DFT results

PET-OMAD-S (machine-learned potential) run on 15R-SiC [R3m] finished: cell volume per atom = 10 Å3/atom; vs measured: SiC (P3m1): volume = 10.34 Å³/atom (diffraction)
MACE-MPA-0 (machine-learned potential) run on CrZrCN [No. 8] finished: cell volume per atom = 10 Å3/atom
r2SCAN run on α-cristobalite silica finished: cell volume per atom = 14 Å3/atom; vs measured: volume = 14.11 Å³/atom (10 K, diffraction)
PBE+D3(BJ) run on Zr2Se3Te [Cm], +0.5% biaxial strain in the (100) plane finished: cell volume per atom = 26 Å3/atom
r2SCAN run on GeC5Si2 [No. 8], uniaxial strain ε = -1% along [100] finished: cell volume per atom = 9 Å3/atom
r2SCAN run on Hf2GeSiTe8 [No. 47] finished: cell volume per atom = 31 Å3/atom
PET-OMat-S (machine-learned potential) run on PtNiGe2 [Pmc21], +2% uniaxial strain along [001] finished: cell volume per atom = 15 Å3/atom
PBE run on PtCu3 [Pm-3m] finished: cell volume per atom = 13 Å3/atom
r2SCAN+rVV10 run on InAlP2 [No. 160], uniaxial strain ε = +1.2% along [11-20] finished: cell volume per atom = 23 Å3/atom
MACE-MPA-0 (machine-learned potential) run on CaLiNiP2 [No. 119] finished: cell volume per atom = 15 Å3/atom
PET-MAD-S 1.6+D3(BJ) (machine-learned potential) run on HfGeZrTiO8 [No. 82] finished: cell volume per atom = 10 Å3/atom
PBEsol run on WMoS6 [No. 4] finished: cell volume per atom = 24 Å3/atom